{"formula": "B2 cobalt aluminide", "xc": "AM05", "cell volume per atom [Å^3/atom]": 11.2}
{"formula": "rock-salt SnTe", "sg": "Fm-3m", "xc": "r²SCAN", "cell volume per atom [Å^3/atom]": 32.2, "measured": "volume = 31.55 Å³/atom (diffraction)"}
{"formula": "tetragonal BiAlO3", "sg": "I4/mcm", "xc": "r²SCAN", "cell volume per atom [Å^3/atom]": 10.7}
{"formula": "monoclinic Mg4SSeTe2", "sg": "Cm", "xc": "GGA-PBEsol", "cell volume per atom [Å^3/atom]": 28.5}
{"formula": "rhombohedral In5PSb4", "sg": "R3m", "case": "-0.75% axial strain in the [0001] direction", "xc": "PET-OMAD-S (machine-learned potential)", "cell volume per atom [Å^3/atom]": 32.5}
{"formula": "monoclinic NbS2Cl2", "sg": "C2/m", "case": "-1.2% axial strain in the [001] direction", "xc": "MACE-MPA-0+D3(BJ) (machine-learned potential)", "cell volume per atom [Å^3/atom]": 21.5, "measured": "unstrained NbS2Cl2 (C2/m): volume = 21.75 Å³/atom (diffraction)"}
{"formula": "WMo", "sg": "C2/m", "xc": "EAM (force field)", "cell volume per atom [Å^3/atom]": 15.8}
{"formula": "trigonal Mg4As2S", "sg": "P3m1", "xc": "LDA", "cell volume per atom [Å^3/atom]": 26.5}
{"formula": "trigonal Sr3Nb2HfO9", "sg": "P-3m1", "xc": "GGA-PBEsol", "cell volume per atom [Å^3/atom]": 13.2}
{"formula": "InGa3S4", "sg": "P3m1", "xc": "PBE+D3(BJ)", "cell volume per atom [Å^3/atom]": 22.7}
{"formula": "zinc(II) selenide", "xc": "GGA-PBE", "cell volume per atom [Å^3/atom]": 23.7, "measured": "volume = 22.76 Å³/atom (diffraction)"}
{"formula": "tetragonal Ba3RhNbO7", "sg": "I4mm", "case": "(100) plane strained biaxially by -1.2%", "xc": "GGA-PBEsol", "cell volume per atom [Å^3/atom]": 14.4}
{"formula": "Rb", "sg": "Im-3m", "xc": "GGA-PBE", "cell volume per atom [Å^3/atom]": 91.2, "measured": "volume = 88.56 Å³/atom (90 K, diffraction)"}
{"formula": "rhombohedral gallium antimonide", "sg": "R-3m", "case": "under 2 GPa", "xc": "BLYP", "remark": "doubtful: it relaxed to a cell whose proportions differ from the given one's by over 8%", "cell volume per atom [Å^3/atom]": 27.1}
{"formula": "tetragonal aluminium niobate", "sg": "P-4m2", "xc": "GGA-PBE", "cell volume per atom [Å^3/atom]": 10.1}
{"formula": "Zn2Cd3Sn3O8", "sg": "P4mm", "xc": "PBE+D3(BJ)", "cell volume per atom [Å^3/atom]": 16.1}
{"formula": "Zn2PI", "sg": "P3m1", "xc": "PBEsol+D3(BJ)", "cell volume per atom [Å^3/atom]": 23.8}
{"formula": "AgInI4", "sg": "P-3m1", "xc": "PBE+D3(BJ)", "cell volume per atom [Å^3/atom]": 33.3}
{"formula": "cubic GePb7", "sg": "P-43m", "xc": "PET-OMAD-S (machine-learned potential)", "cell volume per atom [Å^3/atom]": 38.8}
{"formula": "In2AlSb3", "sg": "C222", "xc": "LDA", "cell volume per atom [Å^3/atom]": 32.0}
{"formula": "trigonal SnSi3Ge4", "sg": "P3m1", "case": "(11-20) plane strained biaxially by +0.5%", "xc": "PET-OMat-S (machine-learned potential)", "cell volume per atom [Å^3/atom]": 24.1}
{"formula": "tetragonal Au4VO4", "sg": "I-42m", "xc": "GGA-PBEsol", "cell volume per atom [Å^3/atom]": 14.9}
{"formula": "cubic perovskite SrTaO3", "xc": "optB88-vdW", "cell volume per atom [Å^3/atom]": 13.3}
{"formula": "trigonal Sn2GeSe3", "sg": "P-3m1", "case": "(10-10) plane strained biaxially by +3%", "xc": "PET-OMAD-S (machine-learned potential)", "cell volume per atom [Å^3/atom]": 25.2}
{"formula": "trigonal Pb5C3Ge2", "sg": "P3m1", "case": "under 0.5 GPa", "xc": "PET-MAD-S 1.6 (machine-learned potential)", "cell volume per atom [Å^3/atom]": 23.5}
{"formula": "orthorhombic strontium stannate", "sg": "Imma", "xc": "SevenNet-l3i5 (machine-learned potential)", "cell volume per atom [Å^3/atom]": 13.8, "measured": "SrSnO3 (Pnma): volume = 13.13 Å³/atom (diffraction)"}
{"formula": "rhombohedral GaMgInO4", "sg": "R3m", "xc": "r²SCAN", "cell volume per atom [Å^3/atom]": 11.6}
{"formula": "orthorhombic AlB5N6", "sg": "Amm2", "xc": "PBE+D3(BJ)", "cell volume per atom [Å^3/atom]": 9.9}
{"formula": "Sr6FeIr2O12", "sg": "C2/m", "xc": "PBE+U", "cell volume per atom [Å^3/atom]": 14.2}
{"formula": "L11 PtCu", "sg": "R-3m", "case": "-1% uniaxial strain along [0001]", "xc": "PET-OMat-S (machine-learned potential)", "cell volume per atom [Å^3/atom]": 13.9}
{"formula": "trigonal mercury(II) oxide", "sg": "P3221", "case": "(0001) plane strained biaxially by +1.5%", "xc": "MACE-MPA-0+D3(BJ) (machine-learned potential)", "cell volume per atom [Å^3/atom]": 17.2, "measured": "unstrained HgO (Imm2): volume = 16.13 Å³/atom (diffraction)"}
{"formula": "tetragonal Fe2PtPd", "sg": "I4/mmm", "xc": "PET-OMat-S (machine-learned potential)", "cell volume per atom [Å^3/atom]": 13.9}